- Ca2Ga2O5 (space group Ima2, No. 46), Ca-site Cu (Cu_Ca), substituted fraction x = 1/8: PBE0 calculated widest gap near the Fermi level 4.104 eV, calculated gap between filled and empty levels 4.104 eV, net spin moment of the cell 1 μB, largest spin moment on one atom 0.750 μB
- Al7PAs6 (space group Cm): HSE06 calculated widest gap near the Fermi level 2.084 eV, calculated gap between filled and empty levels 2.084 eV
- In7GaP7As (space group Pm): DD-r2SCANH calculated widest gap near the Fermi level 1.397 eV, calculated gap between filled and empty levels 1.397 eV
- ordered In0.5Ga1.5Se2Te (space group Cm, No. 8), Te-site S (S_Te) (next to 3 Ga), doped with 16.7% sulfur: HSE06 calculated widest gap near the Fermi level 1.467 eV, calculated gap between filled and empty levels 1.467 eV
- ordered W0.5Mo0.5S2 (space group P-6m2, No. 187), S-site Bi (Bi_S) (next to 3 Mo), substituted fraction x = 1/16: HSE12 calculated widest gap near the Fermi level 0.912 eV, calculated gap between filled and empty levels 0.039 eV, net spin moment of the cell 1 μB, largest spin moment on one atom 0.154 μB; vs experiment: undoped W0.5Mo0.5S2 (alloy, P63/mmc): band gap 1.4 eV (photoluminescence at ambient conditions)
- hexagonal GeSb4Te7 (space group P-3m1), Ir substituting for Ge, 1 in 4: vdW-DF calculated widest gap near the Fermi level 0.251 eV, calculated gap between filled and empty levels 0.000 eV; vs experiment: GeSb4Te7 (amorphous): optical gap 0.5 eV (film, optical transmission)
- ScGa3Al3N7 (space group Cm, No. 8), N-site C (C_N) (site 3 of 7), substituted fraction x = 1/21: HSE06 calculated widest gap near the Fermi level 2.078 eV, calculated gap between filled and empty levels 1.553 eV, net spin moment of the cell 1 μB, largest spin moment on one atom 0.459 μB
- ilmenite-type calcium metastannate: HSE06 calculated widest gap near the Fermi level 4.861 eV, calculated gap between filled and empty levels 4.861 eV; vs experiment: band gap 4.4 eV (powder, optical absorption)
- AgInTe2 (space group I-42d): SCAN0 calculated widest gap near the Fermi level 1.669 eV, calculated gap between filled and empty levels 1.669 eV; vs experiment: band gap 0.99 eV (300 K, indirect, absorption)
- magnesium difluoride (space group Pbcn, No. 60), Mg-site Ag (Ag_Mg), substituted fraction x = 1/8: AM05 calculated widest gap near the Fermi level 4.564 eV, calculated gap between filled and empty levels 0.076 eV; vs experiment: undoped MgF2 (P42/mnm): band gap 12.4 eV (reflectance)
- yttrium orthoscandate (space group Pnma, No. 62), Sc-site Cd (Cd_Sc), substituted fraction x = 1/8: DD-RSH-CAM calculated widest gap near the Fermi level 5.377 eV, calculated gap between filled and empty levels 1.186 eV, net spin moment of the cell 1 μB, largest spin moment on one atom 0.331 μB; vs experiment: YScO3 (amorphous): band gap 6.0 eV (film)
- ordered In0.25Ga0.5Al0.25Sb (space group I-42m, No. 121), Al-site Si (Si_Al), substituted fraction x = 1/5: r2SCAN calculated widest gap near the Fermi level 0.400 eV, calculated gap between filled and empty levels 0.000 eV
- 3R-copper indium oxide: PBEsol+SOC calculated widest gap near the Fermi level 0.338 eV, calculated gap between filled and empty levels 0.338 eV
- smirnite (Bi2TeO5), Te-site Al (Al_Te), substituted fraction x = 1/4: r2SCAN calculated widest gap near the Fermi level 1.778 eV, calculated gap between filled and empty levels 0.789 eV; vs experiment: undoped Bi2TeO5 (Aem2): band gap 3.21 eV
- hexagonal YGaO3 (space group P63cm, No. 185), Ga-site Mn (Mn_Ga), substituted fraction x = 1/6: LDA calculated widest gap near the Fermi level 1.484 eV, calculated gap between filled and empty levels 1.484 eV
- AcCuTeO6 (space group P312), neutral Ac interstitial, 27-atom cell: HISS calculated widest gap near the Fermi level 4.791 eV, calculated gap between filled and empty levels 4.791 eV, net spin moment of the cell 3 μB, largest spin moment on one atom 0.784 μB